| Crystal | Space group | System | Method | Remark | Result | expt. |
|---|---|---|---|---|---|---|
| Bi2Sn3P6 | R3m | - | rSCAN | - | density of states within about 0.4 eV of the Fermi level 0.253 states/eV per atom | - |
| SbB2NAs2 | Imm2 | - | DFT (r2SCAN) | - | density of states within about 0.2 eV of the Fermi level 0.218 states/eV per atom | - |
| Sn5S3SeTe | R3m | - | DFT (r2SCAN) | - | formation energy -0.36 eV per atom | - |
| AgCuAl2S4 | I-42m | at 5 GPa | DFT-PBEsol | - | volume 18.3 Å³ per atom | - |
| Mg2Sc3GaO8 | R-3m | - | DFT (r2SCAN) | - | formation energy -3.28 eV per atom | - |
| YIr2In | P6_3/mmc | - | DFT-PBEsol | doubtful: the average over energy may be far from the value at the Fermi level itself, and can even change the other way | density of states within about 0.2 eV of the Fermi level 1.107 states/eV per atom | - |
| ordered NbGa0.75Al0.25 | Pmm2 | - | DFT (r2SCAN) | - | density of states within about 0.2 eV of the Fermi level 0.261 states/eV per atom; shear modulus (Hill average) 78.75 GPa; Young's modulus (Hill average) 203.7 GPa; Poisson's ratio (Hill average) 0.293; longitudinal speed of sound in a polycrystal 5.940 km/s; transverse speed of sound in a polycrystal 3.213 km/s | - |
| ordered Au3In0.5Al0.5 | P4/mmm | on the lattice of Pt6InAl | DFT (r2SCAN) | - | lowest optical phonon at the zone centre (negative if imaginary) 64.47 cm⁻¹ | - |
| KPrS2 | R-3m | -1.6% biaxial strain in the (0001) plane | DFT-PBEsol | - | strain normal to the (0001) plane 1.237 % | - |
| Fe3Ga2Si4 | Cmcm | - | PET-OMat-S (machine-learned potential) | - | bulk modulus 165 GPa | - |
| CoIn2SiO6 | R3 | - | DFT (r2SCAN) | - | formation energy -1.98 eV per atom | - |
| ZrMn6GaSn5 | P-6m2 | on the lattice of ZrMn6GaPb5 | DFT (r2SCAN) | - | bulk modulus 48 GPa | - |
| ZrWSnS6 | P3m1 | - | r²SCAN+rVV10 | - | density of states within about 0.2 eV of the Fermi level 0.211 states/eV per atom | - |
| O1-NiO2 | - | +1.6% uniaxial strain along [1-100] | MGGAC | doubtful | mean electron effective mass 0.92 electron masses | - |
| MnCoIn | I4mm | - | DFT-PBEsol | - | formation energy 0.11 eV per atom | - |
| RbAgBr3 | I4/m | - | PET-MAD-S 1.6 (machine-learned potential) | - | volume 31.1 Å³ per atom | - |
| Mg2ScNi9 | R-3m | +2% biaxial strain in the (0001) plane | DFT-PBEsol | - | volume 12.8 Å³ per atom | - |
| hexagonal BaF2 | - | at 12 GPa | TPSSh | - | computed smallest direct gap 7.224 eV; median energy of the optical transitions 14.77 eV | BaF2 (Fm-3m) at ambient pressure: smallest direct gap 11.0 eV (far-UV reflectance) |
| Ag2CoGeSe4 | Pmn21 | spins 90° spiral | HISS | - | largest spin moment on one atom 2.460 μB | - |
| LiLuO2 | I4_1/amd | -0.75% biaxial strain in the (110) plane | hybrid DFT (HSE06) | - | volume 12.0 Å³ per atom | - |
| RbIrS2 | P-3m1 | - | DFT-PBEsol | - | computed smallest direct gap 1.359 eV | - |
| Fe4Ir3Ni | I4/mmm | - | DFT-PBEsol | not the ground state | volume 12.1 Å³ per atom | - |
| LaCe2Fe3Ge9 | Fmm2 | +1.5% biaxial strain in the (001) plane | hybrid DFT (HSE06) | - | density of states within about 0.4 eV of the Fermi level 0.458 states/eV per atom | - |
| Sc3Ir2Mg3 | P-62m | - | DFT (LDA) | - | formation energy -0.52 eV per atom | - |
| Sc2TlSe | R3m | - | PET-MAD-S 1.6 (machine-learned potential) | without LO-TO splitting | highest zone-center phonon frequency 252 cm⁻¹ | - |
| Sb2O5 | C2/c | - | TM | - | volume 11.5 Å³ per atom | volume 11.37 Å³/atom (diffraction) |
| SrCoCuZn | R3m | - | optB88-vdW | - | net magnetic moment 0.10 μB per atom | - |
| MnRu2Li | R-3m | - | DFT-PBEsol | - | volume 11.8 Å³ per atom | - |
| CSe2 | Pnma | - | r²SCAN+rVV10 | - | computed band gap 2.17 eV | - |
| InAl3SbAs3 | P3m1 | - | hybrid DFT (HSE06) | - | computed band gap 1.17 eV | - |
| Ru3Al2B2 | Cmmm | - | DFT (r2SCAN) | - | elastic Debye temperature 566.1 K | - |
| Sn2TiSSe5 | P3m1 | - | rVV10 | without LO-TO splitting | highest zone-center phonon frequency 271 cm⁻¹ | - |